ZnGaAsS (R3m) was studied in r²SCAN, where its volume equals 21 Å³ per atom. Within r²SCAN, AgInSnS<sub>4</sub> (Imma) is found to have a volume of 23 Å³ per atom. Within r²SCAN, MnFeB (C2/m) is found to have a volume of 9 Å³ per atom. RbSeS<sub>4</sub> (P-1) was studied in r²SCAN+rVV10, where its volume equals 28 Å³ per atom. Within r²SCAN+U, iron(III) tellurate (Fe<sub>2</sub>TeO<sub>6</sub>) (Pbcn) is found to have a volume of 11 Å³ per atom. In the lab, Fe2TeO6 (P42/mnm) shows a volume of 10.71 Å³/atom (diffraction). CsH2AsO4 (Fdd2) was studied in r²SCAN+rVV10, where its volume equals 16 Å³ per atom. In the lab, CsH2AsO4 (Fdd2) shows a volume of 15.72 Å³/atom (diffraction). Within r²SCAN+U+rVV10, NiO(OH) (Cm) is found to have a volume of 8 Å³ per atom. Sn<sub>2</sub>Te<sub>3</sub> (R-3m) was studied in rev-vdW-DF2, where its volume equals 32 Å³ per atom. Ni<sub>2</sub>Te<sub>3</sub>O<sub>8</sub> (C2/c) was studied in r²SCAN+U+rVV10, where its volume equals 14 Å³ per atom. Ti<sub>2</sub>V<sub>4</sub>O<sub>9</sub> (P-3c1) was studied in r²SCAN+U, where its volume equals 10 Å³ per atom. ScMo<sub>2</sub>O<sub>6</sub> (P4<sub>2</sub>/mnm) (without spin polarization) was studied in r²SCAN, where its volume equals 11 Å³ per atom. TeBrCl (P2<sub>1</sub>/c) was studied in r²SCAN+rVV10, where its volume equals 30 Å³ per atom. Na<sub>4</sub>ReN<sub>3</sub> (Cc) was studied in r²SCAN, where its volume equals 16 Å³ per atom. β-plumbic oxide (P4<sub>2</sub>/mnm) was studied in r²SCAN, where its volume equals 14 Å³ per atom. In experiments on PbO2 (P42/mnm), the volume is 13.88 Å³/atom (diffraction). Within r²SCAN+U, CaV<sub>3</sub>O<sub>5</sub> (P2<sub>1</sub>/m) is found to have a volume of 11 Å³ per atom. LiPtH<sub>3</sub> (Pm-3m) was studied in r²SCAN, where its volume equals 9 Å³ per atom.